Computed values

Pb4STe3 (C2/m), -1.5% uniaxial strain along [010] | r2SCAN | lattice parameter a: 15.11 Å | unit-cell edge length b: 4.454 Å | lattice constant c: 7.841 Å | crystal density: 7.958 g/cc | avg. NN distance rNN: 3.119 Å | shortest Pb–X distance (X in the first shell): 3.039 Å
Ag5Hf (P4/mmm) | r2SCAN | lattice parameter a: 2.961 Å | lattice constant c: 12.30 Å | crystal density: 11.06 g/cc | avg. NN distance rNN: 2.905 Å | shortest Ag–X distance (X in the first shell): 2.889 Å | longest Ag–X distance (X = first-shell neighbor): 2.999 Å
CdLiN (R3m) | r2SCAN | lattice parameter a: 2.974 Å | lattice constant c: 34.03 Å | crystal density: 5.098 g/cc | avg. NN distance rNN: 2.078 Å
BiMgO3 (R3) | r2SCAN | lattice parameter a: 5.542 Å | lattice constant c: 14.22 Å | crystal density: 7.411 g/cc | avg. NN distance rNN: 2.101 Å
niobium gallium carbide MAX phase, +1.5% biaxial strain in the (0001) plane | r2SCAN | lattice parameter a: 3.185 Å | lattice constant c: 13.36 Å | crystal density: 7.574 g/cc | avg. NN distance rNN: 2.352 Å | shortest C–X distance (X in the first shell): 2.196 Å | longest C–X distance (X = first-shell neighbor): 2.196 Å [experiment: unstrained Nb2GaC (Cr2AlC type, P63/mmc): a = 3.131 Å; unstrained Nb2GaC (P63/mmc): density = 7.73 g/cm³ (theoretical density from lattice parameters)]
MnP-type nickel monosilicide, +2% uniaxial strain along [100] | r2SCAN | lattice parameter a: 5.238 Å | unit-cell edge length b: 3.274 Å | lattice constant c: 5.591 Å | crystal density: 6.011 g/cc | avg. NN distance rNN: 2.273 Å | shortest Ni–X distance (X in the first shell): 2.273 Å [experiment: NiSi (orthorhombic Pnma): a = 5.186, b = 3.331 Å (Pnma setting, powder XRD, on the paper's own axes); unstrained NiSi (B31 (MnP type), Pnma): density = 5.86 g/cm³]
MgZn3Se4 (R3m) | HSE06 | lattice parameter a: 4.072 Å | lattice constant c: 40.02 Å | crystal density: 4.651 g/cc | avg. NN distance rNN: 2.478 Å
InAl3N2As2 (P3m1), +0.5% biaxial strain in the (11-20) plane | PBEsol | lattice parameter a: 3.654 Å | lattice constant c: 12.19 Å | crystal density: 4.422 g/cc | avg. NN distance rNN: 2.162 Å | shortest N–X distance (X in the first shell): 1.882 Å | longest N–X distance (X = first-shell neighbor): 2.185 Å